WC gives Sr2ZrTiO6 (Fm-3m) a theoretical band-gap energy of 2.47 eV.
optB88-vdW gives a two-dimensional (2D) nanosheet of Nb1 Se2 (R-3m) (number of layers: 4) an electron work function of 5.21 eV. Measurements on Nb1 Se2 (P63/mmc) find a work function of 5.9 eV.
PBEsol+D3(BJ) predicts that a two-dimensional (2D) nanosheet of β-GaSe (P63/mmc) (number of layers: 3) has a cleaving energy of 0.49 J m⁻².
DFT (LDA) predicts that thenardite-type Ag2SO4 (remark: doubtful: it includes the strain energy of another functional's geometry) has an enthalpy of formation of -1.03 eV per atom. In experiments on it, the formation enthalpy is -716 kJ/mol, or -1.06 eV/atom (298.15 K, evaluated thermochemical table).
DFT (PBE) gives C8 Rb1(10-10) surface (P6/mmm) (17.2-Å-thick slab) a mean nearest-neighbour distance of 1.619 angstrom, a geometric slab thickness excluding atomic radii of 18.15 angstrom and a shortest interatomic distance of 1.431 angstrom.
vdW-DF-C09 predicts that a two-dimensional (2D) nanosheet of Nb1 S1 Te1 (R3m) (number of layers: 3) (remark: doubtful) has an electron work function of 5.10 eV.
PET-OMAD-S (machine-learned potential) predicts that Mo1 Si4 W1(100) surface (C2/m) (15.7-Å-thick slab) has a surface energy γ of 2.44 J m⁻².
rev-vdW-DF2 gives FeB-type MnB a near-Fermi-level density of states (DOS, window half-width ≈ 0.2 eV) of 0.623 states/eV per atom, a spin polarisation in the vicinity of the Fermi level of 27.96 % and a largest atomic spin magnetic moment of 1.800 μ_B.